AgCrF$_5$ in Immm, spins ferromagnetic
functional: r²SCAN
remark: doubtful: the average over energy may be far from the value at the Fermi level itself, and can even change the other way
DOS within ~0.4 eV of E$_F$: 0.504 states/eV per atom

W5Mo7 in P2/m, +2% biaxial strain in the (001) plane
functional: r²SCAN
DOS within ~0.4 eV of E$_F$: 0.510 states/eV per atom
E$_{strained}$ − E$_{unstrained}$: 18.85 meV atom⁻¹
average in-plane normal stress (+ tensile, − compressive): 9.631 GPa

HfMo$_3$Se$_2$Te$_6$ in P3m1, -2.4% uniaxial strain along [0001]
functional: HSE
DOS within ~0.4 eV of E$_F$: 0.117 states/eV per atom

Hf$_3$Ti$_2$Se$_9$Te in P3m1, -4.5% uniaxial strain along [11-20]
functional: LDA
remark: doubtful: the average over energy may be far from the value at the Fermi level itself, and can even change the other way
DOS within ~0.4 eV of E$_F$: 0.276 states/eV per atom

Hf$_9$Ta$_2$NbO$_3$ in P$\bar{3}$m1, -2.25% uniaxial strain along [0001]
functional: MS0
DOS within ~0.4 eV of E$_F$: 0.643 states/eV per atom

CoPdZnO$_4$ in Imma
functional: GGA-PBEsol
DOS within ~0.4 eV of E$_F$: 0.397 states/eV per atom

Ti$_3$MoSe$_8$ in P$\bar{3}$m1
functional: HSE
DOS within ~0.4 eV of E$_F$: 0.253 states/eV per atom

TiZr5C6 in C2/m
functional: HSE
DOS within ~0.4 eV of E$_F$: 0.106 states/eV per atom

Ir2Co8NiPt in C2
functional: GGA-PBEsol
DOS within ~0.4 eV of E$_F$: 1.326 states/eV per atom
spin polarization near E$_F$: -29.64 %
maximum local spin moment: 1.700 μB

RbMnC3N3 in Fm-3m
functional: PBEsol+SOC
DOS within ~0.4 eV of E$_F$: 0.233 states/eV per atom
maximum local spin moment: 1.439 μB
largest magnitude of the atomic orbital moment μ$_L$: 0.039 μB

SnPt$_3$Te$_8$ in P2/m, -4.5% biaxial strain in the (010) plane
functional: SCAN
DOS within ~0.4 eV of E$_F$: 0.340 states/eV per atom

Hf$_8$Ni$_4$As$_3$P in Cm, -0.75% biaxial strain in the (001) plane
functional: HSE
DOS within ~0.4 eV of E$_F$: 0.420 states/eV per atom

Cu2HgSnSSe3 in Aem2
functional: HSE
DOS within ~0.4 eV of E$_F$: 0.051 states/eV per atom

V$_2$MnPd$_9$ in P4/mmm
functional: r2SCAN+rVV10
DOS within ~0.4 eV of E$_F$: 0.872 states/eV per atom
spin polarization near E$_F$: 37.51 %
maximum local spin moment: 4.291 μB

Sc$_2$Pt$_8$P in P4/mmm, at 3 GPa
functional: N12
DOS within ~0.4 eV of E$_F$: 0.383 states/eV per atom

YTiTa$_2$O$_8$ in P2
functional: GGA-PBEsol
DOS within ~0.4 eV of E$_F$: 0.339 states/eV per atom
spin polarization near E$_F$: 77.60 %
maximum local spin moment: 0.728 μB

SRO (SrRuO$_3$) in P6$_3$/mmc
functional: BEEF-vdW
DOS within ~0.4 eV of E$_F$: 0.650 states/eV per atom

Ca$_7$Bi$_3$O$_2$ in I4/mmm, +0.8% biaxial strain in the (001) plane
functional: HSEsol
DOS within ~0.4 eV of E$_F$: 0.328 states/eV per atom
E$_{strained}$ − E$_{unstrained}$: 0.797 meV atom⁻¹
average in-plane normal stress (+ tensile, − compressive): 0.609 GPa

Ti$_3$Te$_4$ in P6$_3$/m, on the lattice of Sb3Te4
functional: r2SCAN+SOC
DOS within ~0.4 eV of E$_F$: 1.163 states/eV per atom

MnPdSb4 in P2/m, spins up-up-down-down
functional: HSE
DOS within ~0.4 eV of E$_F$: 0.355 states/eV per atom
maximum local spin moment: 3.144 μB

ScFeGe in I4/mmm, spins alternating (100) planes
functional: r²SCAN
DOS within ~0.4 eV of E$_F$: 0.608 states/eV per atom
maximum local spin moment: 1.769 μB
energy relative to the ferromagnetically initialized state: 223.3 meV per Fe atom
experiment: ScFeGe (P-62m): ordered moment = 0.53 μB (for Fe, at 4 K, by neutron diffraction, on a single crystal)

C$_{12}$H$_8$N$_2$Te$_4$ in P$\bar{1}$, at 1 GPa
functional: r²SCAN
DOS within ~0.4 eV of E$_F$: 0.082 states/eV per atom

C$_6$Cl$_2$Sb$_2$S$_4$ in P2$_1$/c
functional: r2SCAN+D3(BJ)-ATM
DOS within ~0.4 eV of E$_F$: 0.069 states/eV per atom

ScZr$_5$Co$_6$ in Immm, no spin
functional: r²SCAN
DOS within ~0.4 eV of E$_F$: 1.024 states/eV per atom